## Pb17BiTi6O36 (space group Cm, No. 8)
r²SCAN+rVV10, without spin-orbit coupling, over all directions results
electron effective mass m*: 4.36 mₑ

## Na2MoO4 (space group R-3), (21-31) surface
r2SCAN results
surface energy γ: 0.28 J m⁻²

## Ag3PO4 (space group P-43n)
HSE06 results
calculated lowest direct bandgap: 1.91 eV

## rhombohedral MoS2
r²SCAN+D4 results
K0: 55 GPa
lab value: bulk modulus = 49 GPa (3-layer polytype, powder, 300 K, synchrotron X-ray diffraction)

## PbZn6Ga8Se20 (space group I-4, No. 82)
r²SCAN+rVV10 results
G: 26 GPa
tensile modulus: 67 GPa

## Cu2Se (space group P4_32_12, No. 96), H at an interstitial site
r²SCAN, against HSE06's band edges results
energy separation between the deepest defect level and the nearest band edge: 0.32 eV

## K2NaAlAs2 (space group Ibam)
r²SCAN+rVV10 results
crystal density: 2.89 g/cm3
energy above the convex hull of competing phases: -64 meV atom⁻¹
E_coh: 2.87 eV/atom
lab value: density = 2.85 g/cm³ (orthorhombic, X-ray density)

## PrGaO3 (space group Pnma), (100) surface
r2SCAN results
surface energy γ: 1.48 J m⁻²

## InAl2P3 (space group Cmc2_1, No. 36)
G₀W₀@r²SCAN, before the exciton results
calculated fundamental gap from G0W0 without electron–hole interaction: 2.79 eV

## Au2SiS3 (space group Fmmm, No. 69)
r²SCAN+rVV10 results
cell volume per atom: 28.4 Å³/atom

## W8Fe2Al (space group I4/mmm, No. 139)
r2SCAN results
K0: 256 GPa

## LiCuO2 (space group P2_1/m, No. 11), (100) surface
r²SCAN+U+rVV10 results
ionization potential: 6.54 eV